When dinickel orthosilicate [Fd-3m] is calculated with BEEF-vdW, the m$_{spin}$(Ni) is 1.58 μB. In the lab, Ni2SiO4 (Pnma) shows an ordered moment of 2.03 μB (for Ni, 2 K, neutron powder diffraction).
We ran BLYP on half-Heusler HoNiSb (remark: 4f levels left out) and found that its calculated minimum direct energy gap is 1.03 eV.
When half-Heusler HfCoSb is calculated with r2SCAN, corrected for spin-orbit coupling, the ΔH$_{f}$ is -0.69 eV atom⁻¹.
We ran DD-RSH-CAM with spin-orbit coupling on bismuth tetrathiophosphate [Ibca] (at the r2SCAN+rVV10 geometry) and found that its calculated minimum direct energy gap is 2.16 eV.